Relaxed structures from a DFT study of interstitial Ta in PbSe (Fm-3m)

They can include metastable forms and reference structures, such as a clean host or a free molecule. Learned potentials proposed many of the starting structures, and made any amorphous part.

A periodic cell (Pb64Se64Ta, charge +3, atomic moments summing to 1.3 μB), relaxed in r2SCAN+rVV10:
129
Lattice="-12.2813 0 12.2813 0 12.2813 12.2813 -12.2813 12.2813 0" pbc="T T T"
Pb -3.074 6.082 3.01
Se -3.065 3.059 3.085
Se -6.142 6.136 3.07
Pb -12.275 9.2 3.117
Se -9.216 9.209 3.079
Pb -15.346 12.278 3.113
Se -12.275 12.269 3.054
Pb -3.357 8.945 5.868
Pb -9.148 3.116 6.14
Se -6.119 3.054 6.147
Se -9.217 6.145 6.145
Pb -6.194 6.073 6.139
Se -3.083 6.109 6.125
Pb -12.276 6.186 6.133
Se -12.279 9.208 6.147
Pb -9.264 9.2 6.132
Se -6.171 9.187 6.122
Pb -18.365 12.276 6.148
Pb -12.257 12.294 6.12
Se -9.193 12.27 6.136
Pb -15.348 15.296 6.138
Se -12.268 15.324 6.132
Pb -12.281 18.353 6.136
Se -15.333 12.274 6.171
Pb -6.173 12.275 6.15
Pb -12.282 3.086 9.202
Se -9.217 3.052 9.206
Se -12.274 6.121 9.206
Pb -9.194 6.126 9.227
Pb -15.344 6.188 9.21
Se -6.12 6.159 9.207
Pb -18.35 9.211 9.212
Se -15.313 9.24 9.197
Pb -12.243 9.183 9.231
Se -9.179 9.207 9.204
Pb -6.156 9.218 9.204
Se -2.988 9.278 9.167
Pb -21.465 12.279 9.208
Se -18.445 12.285 9.221
Pb -15.361 12.314 9.234
Se -12.299 12.265 9.203
Pb -9.238 12.28 9.21
Se -6.194 12.297 9.234
Pb -12.269 15.303 9.21
Se -9.214 15.339 9.205
Pb -18.422 15.362 9.229
Se -15.347 15.371 9.217
Pb -15.341 18.394 9.205
Se -12.263 18.387 9.22
Pb -3.295 12.544 9.471
Pb -11.992 21.25 9.485
Pb -15.348 9.214 12.219
Pb -12.281 12.278 12.236
Se -12.286 3.047 12.262
Pb -15.353 3.124 12.33
Pb -12.264 6.121 12.279
Se -9.209 6.138 12.28
Pb -6.14 6.14 12.281
Se -15.344 6.159 12.27
Pb -21.427 9.205 12.33
Se -18.399 9.219 12.269
Se -12.272 9.204 12.262
Pb -9.191 9.19 12.285
Se -6.114 9.217 12.264
Se -21.511 12.272 12.264
Pb -18.43 12.301 12.29
Se -15.356 12.287 12.306
Se -9.226 12.27 12.267
Pb -6.189 12.282 12.33
Pb -21.491 15.345 12.282
Se -12.284 15.335 12.265
Se -18.422 15.354 12.285
Pb -15.367 15.364 12.285
Pb -9.2 15.353 12.289
Se -6.139 15.353 12.283
Se -15.345 18.443 12.265
Pb -12.281 18.361 12.323
Se -9.21 18.417 12.28
Pb -6.148 18.41 12.285
Pb -15.332 21.502 12.312
Se -12.254 21.472 12.325
Pb -12.293 24.552 12.3
Se -3.092 12.303 12.357
Pb -18.476 9.205 15.288
Se -15.366 9.193 15.313
Pb -12.288 9.204 15.295
Pb -6.148 9.192 15.334
Pb -21.485 12.291 15.339
Pb -15.348 12.279 15.323
Se -12.258 12.285 15.321
Pb -9.158 12.274 15.297
Pb -24.55 15.345 15.335
Pb -12.283 15.391 15.293
Pb -6.152 15.351 15.34
Pb -21.495 18.412 15.349
Pb -15.37 18.412 15.337
Pb -9.205 18.402 15.338
Se -15.342 21.491 15.342
Se -12.286 6.144 15.361
Se -9.223 9.206 15.365
Se -18.403 12.273 15.374
Se -6.123 12.27 15.373
Se -21.491 15.343 15.351
Pb -18.425 15.346 15.352
Se -15.346 15.335 15.369
Se -9.211 15.345 15.352
Se -18.422 18.42 15.352
Se -12.288 18.422 15.357
Pb -12.004 12.549 18.18
Se -12.266 9.198 18.419
Se -9.157 12.289 18.402
Pb -21.476 15.348 18.407
Se -18.395 15.331 18.429
Pb -15.335 15.388 18.427
Se -12.251 15.384 18.401
Se -21.502 18.426 18.425
Pb -18.423 18.405 18.405
Se -15.346 18.419 18.42
Pb -21.426 21.482 18.423
Se -18.394 21.489 18.422
Pb -15.365 21.467 18.396
Se -15.289 12.245 18.509
Ta -13.784 10.639 19.843
Se -12.397 12.207 21.417
Pb -18.46 15.397 21.493
Se -15.36 15.422 21.513
Pb -21.433 18.367 21.491
Se -18.406 18.436 21.486
Se -21.42 21.48 21.505

A periodic cell (Pb27Se27Ta, charge +5), relaxed in HSE06:
55
Lattice="9.2109 0 -9.2109 0 9.2109 -9.2109 9.2109 9.2109 0" pbc="T T T"
Se 9.204 9.196 -15.354
Se 12.401 12.458 -15.26
Se 15.236 15.219 -15.24
Ta 13.828 13.805 -13.826
Se 15.258 12.458 -12.39
Se 12.419 15.221 -12.414
Se 9.303 6.113 -12.312
Se 12.313 9.108 -12.311
Pb 9.239 9.193 -12.282
Se 6.162 9.307 -12.282
Pb 6.174 12.266 -12.267
Se 9.183 12.286 -12.291
Pb 6.477 6.468 -11.971
Pb 11.997 11.933 -12.005
Se 12.315 6.111 -9.298
Se 6.151 12.286 -9.258
Se 9.222 3.059 -9.223
Pb 3.058 6.146 -9.162
Pb 9.226 6.138 -9.22
Se 3.092 9.194 -9.242
Pb 6.161 9.195 -9.207
Se 9.222 9.178 -9.225
Pb 12.286 9.189 -9.238
Se 15.352 9.197 -9.204
Pb 9.218 12.258 -9.222
Se 12.291 12.278 -9.188
Se 9.223 15.315 -9.223
Pb 9.222 18.409 -9.22
Pb 6.181 3.022 -9.127
Se 6.133 6.111 -9.143
Pb 11.971 6.463 -6.474
Pb 6.443 11.933 -6.445
Pb 6.159 0.035 -6.159
Se 6.151 3.015 -6.151
Pb 9.121 3.022 -6.183
Pb 0.072 6.149 -6.176
Pb 6.162 6.124 -6.159
Se 3.044 6.183 -6.186
Pb 3.046 9.123 -6.186
Pb 9.208 9.191 -6.159
Se 12.28 9.299 -6.167
Se 9.258 12.28 -6.154
Pb 12.264 12.258 -6.179
Se 9.145 6.114 -6.13
Se 6.134 9.108 -6.132
Pb 3.076 0.036 -3.077
Pb 0.105 3.025 -3.054
Se 3.079 3.016 -3.084
Pb 3.076 6.125 -3.073
Pb 9.16 6.151 -3.058
Se 9.239 9.198 -3.092
Se 6.191 6.189 -3.046
Pb 6.186 9.13 -3.047
Pb 3.047 3.022 -0.112
Pb 6.176 6.151 -0.074

A periodic cell (Pb27Se27Ta, charge +4, net moment 1 μB), relaxed in HSE06 with forces of up to 0.19 eV/Å left:
55
Lattice="9.2109 0 -9.2109 0 9.2109 -9.2109 9.2109 9.2109 0" pbc="T T T"
Se 9.206 9.2 -15.358
Pb 15.363 18.41 -15.367
Se 12.322 12.491 -15.334
Se 15.282 15.21 -15.285
Ta 13.844 13.767 -13.836
Se 12.378 15.19 -12.376
Se 9.284 6.113 -12.306
Se 12.308 9.123 -12.305
Pb 9.233 9.185 -12.292
Se 6.16 9.325 -12.283
Se 9.21 12.27 -12.293
Se 15.335 12.48 -12.315
Pb 12.29 18.402 -12.295
Pb 6.442 6.449 -12
Pb 12.021 11.953 -12.025
Se 12.308 6.108 -9.279
Se 9.221 3.056 -9.222
Pb 3.066 6.134 -9.192
Se 6.138 6.112 -9.16
Pb 9.226 6.137 -9.221
Se 3.086 9.197 -9.239
Pb 6.154 9.186 -9.215
Se 9.222 9.191 -9.223
Pb 12.29 9.181 -9.234
Se 15.356 9.201 -9.205
Se 6.15 12.27 -9.226
Pb 9.222 12.256 -9.223
Se 12.292 12.265 -9.212
Se 9.222 15.317 -9.222
Pb 9.221 18.397 -9.221
Pb 6.184 3.039 -9.139
Pb 11.998 6.448 -6.441
Pb 6.417 11.945 -6.418
Pb 9.133 3.038 -6.183
Pb 3.081 3.074 -6.152
Pb 0.046 6.139 -6.169
Se 3.06 6.193 -6.175
Pb 3.04 9.174 -6.189
Pb 9.213 9.181 -6.155
Se 12.282 9.323 -6.165
Se 9.226 12.267 -6.154
Se 6.127 3.014 -6.126
Pb 6.14 6.112 -6.138
Se 9.161 6.111 -6.137
Se 6.139 9.124 -6.136
Pb 0.093 3.037 -3.05
Se 3.103 3.006 -3.105
Pb 6.151 3.082 -3.081
Pb 3.095 6.114 -3.09
Pb 9.192 6.137 -3.062
Se 6.177 6.192 -3.062
Se 9.236 9.201 -3.087
Pb 6.189 9.178 -3.043
Pb 3.049 3.033 -0.102
Pb 6.169 6.14 -0.049

A periodic cell (Pb27Se27Ta, charge +3, net moment 2 μB), relaxed in HSE06:
55
Lattice="9.2109 0 -9.2109 0 9.2109 -9.2109 9.2109 9.2109 0" pbc="T T T"
Pb 15.343 18.387 -15.351
Se 9.211 9.186 -15.344
Se 15.298 15.162 -15.292
Se 12.43 12.42 -15.232
Ta 13.717 14.046 -13.706
Se 15.237 12.416 -12.422
Se 9.256 6.121 -12.3
Se 12.28 9.113 -12.276
Pb 9.191 9.212 -12.282
Se 6.137 9.262 -12.282
Pb 6.13 12.276 -12.274
Se 9.169 12.273 -12.283
Se 12.255 15.339 -12.25
Pb 12.033 11.96 -12.04
Pb 6.448 6.405 -11.94
Se 12.302 6.122 -9.257
Se 6.13 12.251 -9.277
Pb 6.162 3.015 -9.156
Se 9.214 3.063 -9.213
Pb 9.195 6.146 -9.194
Se 3.079 9.204 -9.203
Pb 6.131 9.201 -9.194
Se 9.21 9.196 -9.206
Pb 12.277 9.211 -9.197
Se 15.349 9.189 -9.21
Pb 9.207 12.27 -9.207
Se 12.284 12.272 -9.17
Se 9.214 15.321 -9.212
Pb 9.207 18.406 -9.211
Pb 3.061 6.149 -9.085
Se 6.123 6.103 -9.129
Pb 11.942 6.388 -6.446
Pb 6.375 11.99 -6.371
Se 6.167 2.945 -6.166
Pb 9.15 3.011 -6.163
Pb 0.041 6.125 -6.142
Pb 6.108 6.082 -6.112
Se 9.127 6.102 -6.121
Se 3.045 6.166 -6.111
Se 6.137 9.066 -6.135
Pb 3.053 9.188 -6.141
Pb 9.189 9.195 -6.137
Se 12.283 9.254 -6.139
Se 9.281 12.247 -6.133
Pb 12.273 12.267 -6.134
Pb 3.046 0.064 -3.056
Se 3.055 3.035 -3.056
Pb 3.06 6.109 -3.063
Pb 9.085 6.147 -3.062
Pb 6.136 9.197 -3.063
Se 9.205 9.204 -3.075
Pb 0.014 3.053 -3.041
Se 6.109 6.169 -3.046
Pb 3.04 3.05 -0.023
Pb 6.146 6.127 -0.045

A periodic cell (Pb27Se27Ta, charge +2, net moment 1 μB), relaxed in HSE06:
55
Lattice="9.2109 0 -9.2109 0 9.2109 -9.2109 9.2109 9.2109 0" pbc="T T T"
Se 9.221 9.186 -15.358
Pb 18.355 15.312 -15.373
Pb 15.352 18.342 -15.364
Se 12.404 12.411 -15.293
Se 15.228 15.064 -15.22
Ta 13.532 13.845 -13.52
Se 15.299 12.405 -12.406
Se 9.265 6.158 -12.309
Se 12.336 9.147 -12.315
Pb 9.191 9.207 -12.295
Se 6.166 9.301 -12.311
Se 9.121 12.315 -12.301
Se 12.238 15.439 -12.231
Pb 6.406 6.425 -12.02
Pb 11.929 11.935 -11.946
Se 12.313 6.154 -9.261
Se 6.155 12.236 -9.303
Pb 6.182 3.01 -9.151
Se 9.228 3.069 -9.227
Pb 9.2 6.136 -9.199
Se 3.097 9.218 -9.222
Pb 6.148 9.173 -9.185
Se 9.221 9.211 -9.213
Pb 12.289 9.201 -9.201
Se 15.365 9.193 -9.222
Pb 3.077 12.279 -9.214
Pb 9.207 12.272 -9.203
Se 9.241 15.324 -9.236
Pb 9.221 18.405 -9.229
Pb 3.074 6.132 -9.092
Se 6.141 6.096 -9.132
Se 12.303 12.3 -9.136
Pb 6.167 15.314 -9.147
Pb 12.019 6.405 -6.406
Pb 6.366 12.078 -6.355
Se 6.196 2.888 -6.197
Pb 9.15 3.008 -6.18
Se 6.15 9.062 -6.15
Pb 9.178 9.165 -6.155
Se 12.313 9.286 -6.162
Se 9.31 12.229 -6.159
Pb 3.071 3.083 -6.123
Pb 6.115 6.081 -6.116
Se 9.134 6.092 -6.14
Se 2.989 6.177 -6.128
Pb 3.047 9.138 -6.146
Pb 3.03 0.128 -3.051
Pb 0.004 3.07 -3.073
Se 3.053 3.082 -3.057
Pb 6.119 3.093 -3.072
Pb 3.069 6.13 -3.075
Pb 9.087 6.13 -3.075
Pb 6.136 9.142 -3.059
Se 9.232 9.224 -3.094
Se 6.125 6.186 -2.986

A periodic cell (Pb27Se27Ta, charge +3), relaxed in HSE06:
55
Lattice="9.2109 0 -9.2109 0 9.2109 -9.2109 9.2109 9.2109 0" pbc="T T T"
Se 9.216 9.182 -15.355
Pb 15.353 18.354 -15.356
Se 12.366 12.441 -15.257
Se 15.253 15.05 -15.232
Ta 13.575 13.831 -13.624
Se 15.257 12.459 -12.399
Pb 9.234 3.076 -12.259
Pb 12.266 6.127 -12.269
Se 9.248 6.15 -12.296
Se 12.344 9.079 -12.322
Pb 9.201 9.223 -12.286
Se 6.161 9.313 -12.298
Se 9.125 12.324 -12.305
Se 12.258 15.325 -12.262
Pb 6.415 6.462 -12.001
Pb 11.951 11.901 -11.953
Se 6.137 12.251 -9.286
Se 9.229 3.083 -9.232
Se 12.317 6.142 -9.246
Pb 9.193 6.159 -9.19
Se 3.087 9.223 -9.222
Pb 6.144 9.185 -9.181
Se 9.216 9.226 -9.212
Pb 12.282 9.213 -9.21
Se 15.359 9.195 -9.211
Pb 9.21 12.278 -9.212
Pb 6.165 15.319 -9.167
Se 9.231 15.337 -9.222
Pb 9.217 18.41 -9.225
Pb 6.178 3.009 -9.135
Pb 3.063 6.14 -9.086
Se 6.136 6.103 -9.141
Se 12.307 12.317 -9.135
Pb 12.001 6.461 -6.414
Pb 6.425 12.046 -6.386
Se 6.18 2.9 -6.18
Pb 9.118 3.003 -6.177
Pb 3.035 9.101 -6.154
Se 12.309 9.297 -6.161
Se 9.319 12.23 -6.152
Pb 9.167 15.313 -6.163
Pb 3.076 3.08 -6.145
Pb 6.122 6.097 -6.116
Se 9.146 6.095 -6.123
Se 3.011 6.163 -6.123
Se 6.145 9.068 -6.138
Pb 9.179 9.174 -6.149
Se 3.045 3.033 -3.053
Pb 6.145 3.087 -3.065
Pb 9.08 6.139 -3.072
Se 9.23 9.225 -3.087
Pb 3.031 0.103 -3.045
Se 6.119 6.186 -3
Pb 6.151 9.128 -3.044
Pb 3.042 3.064 -0.059

A periodic cell (Pb27Se27Ta, charge +5), relaxed in DD-RSH-CAM:
55
Lattice="9.2109 0 -9.2109 0 9.2109 -9.2109 9.2109 9.2109 0" pbc="T T T"
Se 9.203 9.196 -15.352
Se 12.389 12.452 -15.272
Se 15.24 15.227 -15.244
Ta 13.828 13.796 -13.827
Se 15.269 12.454 -12.378
Se 12.416 15.229 -12.409
Se 9.303 6.112 -12.313
Se 12.315 9.11 -12.313
Pb 9.239 9.194 -12.283
Se 6.162 9.305 -12.282
Pb 6.169 12.274 -12.272
Se 9.188 12.288 -12.292
Pb 6.47 6.46 -11.978
Pb 12.004 11.939 -12.012
Se 12.316 6.109 -9.298
Se 6.149 12.289 -9.252
Se 9.222 3.061 -9.223
Pb 3.062 6.144 -9.175
Pb 9.226 6.139 -9.22
Se 3.093 9.193 -9.244
Pb 6.161 9.196 -9.207
Se 9.222 9.178 -9.225
Pb 12.286 9.189 -9.238
Se 15.351 9.197 -9.203
Pb 9.218 12.259 -9.222
Se 12.293 12.28 -9.194
Se 9.224 15.315 -9.223
Pb 9.222 18.408 -9.22
Pb 6.181 3.025 -9.136
Se 6.133 6.11 -9.144
Pb 11.977 6.454 -6.468
Pb 6.435 11.94 -6.437
Pb 6.157 0.022 -6.156
Pb 9.13 3.024 -6.182
Pb 0.059 6.147 -6.172
Pb 6.155 6.116 -6.152
Se 3.044 6.183 -6.187
Pb 3.046 9.134 -6.186
Pb 9.208 9.191 -6.159
Se 12.28 9.296 -6.167
Se 9.252 12.283 -6.152
Pb 12.269 12.265 -6.174
Se 6.148 3.017 -6.147
Se 9.146 6.112 -6.13
Se 6.132 9.11 -6.13
Pb 3.079 0.023 -3.08
Pb 0.095 3.028 -3.054
Se 3.082 3.018 -3.087
Pb 3.083 6.117 -3.08
Pb 9.173 6.15 -3.061
Se 9.24 9.198 -3.094
Se 6.191 6.19 -3.046
Pb 6.185 9.141 -3.048
Pb 3.048 3.025 -0.103
Pb 6.172 6.149 -0.061

A periodic cell (Pb27Se27Ta, charge +4, net moment 1 μB), relaxed in DD-RSH-CAM:
55
Lattice="9.2109 0 -9.2109 0 9.2109 -9.2109 9.2109 9.2109 0" pbc="T T T"
Se 9.206 9.202 -15.357
Se 12.386 12.469 -15.269
Se 15.267 15.235 -15.259
Ta 13.845 13.823 -13.827
Se 15.272 12.457 -12.377
Se 12.406 15.226 -12.39
Se 9.314 6.109 -12.317
Se 12.308 9.113 -12.309
Pb 9.234 9.187 -12.288
Se 6.151 9.319 -12.288
Pb 6.162 12.285 -12.279
Se 9.188 12.268 -12.295
Pb 6.474 6.468 -11.973
Pb 12.005 11.95 -12.01
Se 12.309 6.106 -9.301
Se 6.148 12.269 -9.252
Se 9.22 3.069 -9.222
Pb 3.067 6.131 -9.189
Pb 9.222 6.156 -9.224
Se 3.087 9.2 -9.239
Pb 6.155 9.187 -9.209
Se 9.22 9.212 -9.222
Pb 12.285 9.186 -9.242
Se 15.354 9.204 -9.205
Pb 9.223 12.268 -9.221
Se 12.291 12.264 -9.19
Se 9.221 15.323 -9.222
Pb 9.221 18.398 -9.224
Pb 6.185 3.031 -9.143
Se 6.128 6.108 -9.134
Pb 11.978 6.461 -6.463
Pb 6.435 11.944 -6.438
Pb 6.148 0.01 -6.152
Pb 9.143 3.026 -6.183
Pb 0.048 6.131 -6.165
Se 3.04 6.186 -6.193
Pb 3.042 9.134 -6.192
Pb 9.202 9.187 -6.158
Se 12.283 9.314 -6.162
Se 9.25 12.265 -6.154
Pb 12.279 12.282 -6.164
Se 6.144 2.997 -6.144
Pb 6.138 6.115 -6.139
Se 9.141 6.11 -6.136
Se 6.134 9.114 -6.134
Se 3.086 2.993 -3.089
Pb 3.099 6.113 -3.095
Pb 9.193 6.132 -3.067
Se 9.236 9.205 -3.089
Pb 12.29 9.215 -3.086
Pb 0.09 3.029 -3.049
Se 6.198 6.191 -3.042
Pb 6.188 9.135 -3.048
Pb 3.047 3.022 -0.091
Pb 6.166 6.131 -0.051

A periodic cell (Pb27Se27Ta, charge +3, net moment 2 μB), relaxed in DD-RSH-CAM:
55
Lattice="9.2109 0 -9.2109 0 9.2109 -9.2109 9.2109 9.2109 0" pbc="T T T"
Pb 15.343 18.377 -15.35
Se 9.209 9.186 -15.344
Se 15.294 15.165 -15.288
Se 12.414 12.422 -15.243
Ta 13.715 14.025 -13.708
Se 15.247 12.419 -12.408
Se 9.258 6.12 -12.299
Se 12.281 9.117 -12.277
Pb 9.193 9.212 -12.282
Se 6.137 9.264 -12.281
Se 9.174 12.275 -12.283
Se 12.256 15.34 -12.25
Pb 12.035 11.964 -12.04
Pb 6.444 6.405 -11.943
Se 12.304 6.122 -9.26
Se 6.13 12.253 -9.272
Pb 6.162 3.017 -9.161
Se 9.214 3.063 -9.213
Pb 9.197 6.146 -9.194
Se 3.079 9.204 -9.205
Pb 6.132 9.201 -9.193
Se 9.21 9.199 -9.206
Pb 12.278 9.21 -9.198
Se 15.349 9.189 -9.208
Pb 9.206 12.271 -9.206
Se 12.284 12.274 -9.175
Se 9.214 15.321 -9.212
Pb 9.207 18.405 -9.211
Pb 3.063 6.148 -9.095
Se 6.123 6.102 -9.127
Pb 11.945 6.387 -6.442
Pb 6.371 11.989 -6.366
Se 6.163 2.944 -6.162
Pb 9.155 3.013 -6.163
Pb 0.034 6.124 -6.141
Pb 6.104 6.076 -6.107
Se 9.125 6.101 -6.12
Se 3.044 6.167 -6.111
Se 6.135 9.065 -6.133
Pb 3.053 9.193 -6.142
Pb 9.189 9.194 -6.137
Se 12.282 9.255 -6.139
Se 9.277 12.249 -6.132
Pb 12.277 12.273 -6.131
Pb 3.049 0.052 -3.059
Se 3.058 3.038 -3.059
Pb 6.128 3.071 -3.066
Pb 3.066 6.106 -3.068
Pb 9.095 6.146 -3.064
Pb 6.137 9.202 -3.063
Se 9.207 9.204 -3.075
Pb 0.012 3.053 -3.042
Se 6.108 6.171 -3.046
Pb 3.041 3.051 -0.021
Pb 6.145 6.127 -0.039

A periodic cell (Pb27Se27Ta, charge +2, net moment 1 μB), relaxed in DD-RSH-CAM:
55
Lattice="9.2109 0 -9.2109 0 9.2109 -9.2109 9.2109 9.2109 0" pbc="T T T"
Se 9.219 9.186 -15.359
Pb 18.355 15.314 -15.374
Pb 15.352 18.334 -15.364
Se 12.399 12.404 -15.289
Se 15.223 15.073 -15.215
Ta 13.541 13.844 -13.53
Se 15.294 12.399 -12.403
Se 9.263 6.155 -12.31
Pb 9.194 9.207 -12.296
Se 12.334 9.152 -12.313
Se 6.165 9.303 -12.311
Se 9.123 12.314 -12.3
Se 12.24 15.445 -12.232
Pb 6.402 6.427 -12.016
Pb 11.931 11.94 -11.948
Se 12.316 6.152 -9.26
Se 6.152 12.235 -9.303
Pb 6.182 3.01 -9.155
Se 9.227 3.069 -9.226
Pb 9.203 6.137 -9.2
Se 3.096 9.217 -9.222
Pb 6.148 9.174 -9.187
Se 9.219 9.212 -9.213
Pb 12.29 9.201 -9.203
Se 15.365 9.195 -9.221
Pb 3.075 12.279 -9.213
Pb 9.206 12.272 -9.202
Se 9.244 15.324 -9.238
Pb 9.222 18.406 -9.229
Pb 3.076 6.134 -9.102
Se 6.141 6.094 -9.129
Se 12.302 12.299 -9.138
Pb 6.169 15.315 -9.147
Pb 12.015 6.404 -6.402
Pb 6.366 12.071 -6.355
Se 6.194 2.884 -6.195
Pb 9.154 3.008 -6.18
Pb 9.18 9.166 -6.155
Se 12.312 9.285 -6.162
Se 9.309 12.228 -6.157
Pb 3.076 3.088 -6.12
Pb 6.109 6.072 -6.11
Se 9.13 6.09 -6.139
Se 2.985 6.179 -6.127
Pb 3.048 9.145 -6.148
Se 6.147 9.06 -6.148
Pb 3.034 0.116 -3.055
Pb 0.003 3.069 -3.072
Se 3.052 3.082 -3.057
Pb 6.115 3.098 -3.076
Pb 3.071 6.127 -3.076
Pb 9.098 6.133 -3.077
Pb 6.139 9.149 -3.061
Se 9.231 9.223 -3.094
Se 6.123 6.188 -2.983

A periodic cell (Pb27Se27Ta, charge +3), relaxed in DD-RSH-CAM:
55
Lattice="9.2109 0 -9.2109 0 9.2109 -9.2109 9.2109 9.2109 0" pbc="T T T"
Se 9.214 9.184 -15.356
Pb 15.353 18.343 -15.356
Se 12.364 12.435 -15.258
Se 15.245 15.067 -15.228
Ta 13.589 13.828 -13.629
Se 15.254 12.448 -12.39
Pb 9.231 3.075 -12.26
Se 9.252 6.145 -12.299
Se 12.341 9.086 -12.321
Pb 9.202 9.221 -12.287
Se 6.158 9.315 -12.299
Se 9.129 12.322 -12.304
Se 12.264 15.329 -12.264
Pb 6.41 6.46 -11.998
Pb 11.951 11.906 -11.957
Se 6.135 12.25 -9.283
Se 9.229 3.085 -9.232
Se 12.318 6.138 -9.247
Pb 9.195 6.162 -9.193
Se 3.087 9.223 -9.223
Pb 6.144 9.185 -9.183
Se 9.215 9.23 -9.211
Pb 12.283 9.212 -9.212
Se 15.359 9.198 -9.211
Pb 9.208 12.281 -9.21
Pb 6.164 15.321 -9.164
Se 9.233 15.338 -9.224
Pb 9.217 18.412 -9.225
Pb 6.178 3.012 -9.139
Pb 3.066 6.142 -9.098
Se 6.134 6.099 -9.134
Se 12.305 12.315 -9.141
Pb 11.998 6.457 -6.41
Pb 6.421 12.039 -6.386
Se 6.175 2.898 -6.174
Pb 9.126 3.005 -6.178
Pb 3.037 9.114 -6.156
Se 12.308 9.298 -6.16
Se 9.315 12.23 -6.15
Pb 9.165 15.315 -6.162
Pb 3.08 3.085 -6.14
Pb 6.115 6.087 -6.109
Se 9.141 6.091 -6.123
Se 3.007 6.164 -6.124
Se 6.142 9.069 -6.136
Pb 9.18 9.174 -6.149
Pb 3.037 0.087 -3.051
Se 3.048 3.033 -3.056
Pb 6.14 3.092 -3.068
Pb 3.058 6.121 -3.061
Pb 9.094 6.141 -3.073
Se 9.23 9.225 -3.089
Se 6.121 6.186 -2.997
Pb 6.152 9.137 -3.046
Pb 3.043 3.064 -0.05
